First-principles data

Formula & Space group & Case & Theory & Remark & Result & measured \\
\hline
Bi₂Br₇Rb & P1̄ & (110) surface plane, 12.7 Å thick film & PBEsol & - & computed band gap 2.34 eV & - \\
FeGaPt₂ & I4/mmm & - & PBEsol+SOC & - & net magnetic moment 0.82 μB per atom & - \\
strontium lutetium oxide & I4₁/amd & substitutional N on the O site, 1 of 16 replaced & r2SCAN & - & net spin moment of the cell 1 μB; largest spin moment on one atom 0.551 μB & - \\
Bi₂HgSn₂ & P4/mbm & - & PBEsol & - & density of states within about 0.2 eV of the Fermi level 0.481 states/eV per atom & - \\
CaInLaZn & F4̄3m & substitutional Ga on the In site, 1 of 8 replaced & HSE06 & - & substitution energy 0.02 eV & - \\
Cr₂Mo₃N₅ & P6̄m2 & - & MS-PBEl & - & density of states within about 0.4 eV of the Fermi level 0.697 states/eV per atom & - \\
L12 AlPt₃ & - & - & r2SCAN+SOC & - & density of states within about 0.4 eV of the Fermi level 0.562 states/eV per atom & - \\
IrPt₈ & I4/mmm & (100) surface plane, 8.3 Å thick film & optB88-vdW & - & computed band gap 0.00 eV & - \\
GaIn₅Sb₆ & P1 & neutral antisite Ga on the Sb sublattice (site 1 of 3), 36-atom cell, μ_i = μ_i(pure element) & r2SCAN & doubtful & formation energy 1.38 eV & - \\
La₂SiZn & P2₁/m & (010) surface plane, 6.2 Å thick film & r2SCAN & - & mean distance to the nearest neighbour 2.798 Å; distance between the film's outermost nuclei 4.237 Å; shortest distance between two atoms 2.511 Å & - \\
rock salt NaCl & - & (001) surface plane, 5.6 Å thick film & r2SCAN & doubtful & mean distance to the nearest neighbour 2.752 Å; shortest distance between two atoms 2.752 Å & - \\
MgRu₂Ta & Fm3̄m & (110) surface plane, 6.6 Å thick film & PET-OMAD-S (machine-learned potential) & - & surface energy 2.43 J/m² & - \\
Co₂SnZr₂ & P4/mbm & (100) surface plane, 10.6 Å thick film & r2SCAN+rVV10 & - & work function 3.50 eV & - \\
BaHgS₄Sn & Ama2 & - & r2SCAN & - & computed widest gap near the Fermi level 2.324 eV; computed gap between filled and empty levels 2.324 eV & band gap 2.77 eV (powder) \\
PtSbSr & P6̄m2 & (112̄0) surface plane, 4.5 Å thick film & HSE06 & - & work function 3.97 eV & - \\
YNiGe2 & Cmcm & (100) surface, 6.1 Å film & MACE-MPA-0 (machine-learned potential) & - & surface energy 1.19 J/m² & - \\
Ag₅BrF₄ & I4/m & - & HSE06 & - & computed smallest direct gap 1.992 eV & - \\
CaIr₂ScTa & I4̄m2 & (100) surface plane, 6.5 Å thick film & LDA & - & work function 4.02 eV & - \\
Al11InP2Sb10 & Amm2 & - & PBEsol & - & mean electron effective mass 0.17 electron masses & - \\
Cu₄SnZn₈ & C2/m & - & HISS & - & density of states within about 0.4 eV of the Fermi level 0.240 states/eV per atom & - \\
Sc5IrNi4 & P4/mmm & - & vdW-DF2 & - & density of states within about 0.2 eV of the Fermi level 0.640 states/eV per atom & - \\
Au₆Cu₅Ni & Immm & (001) surface plane, 11.9 Å thick film & LDA & doubtful: it includes the strain energy of another functional's geometry & surface energy 1.86 J/m² & - \\
PdTeO3 & P21/m & sheet, 1 layer & r2SCAN & - & mean electron effective mass 1.35 electron masses & - \\
AlGaMgS₃Se & P1 & - & r2SCAN & - & volume 22.9 Å³ per atom & - \\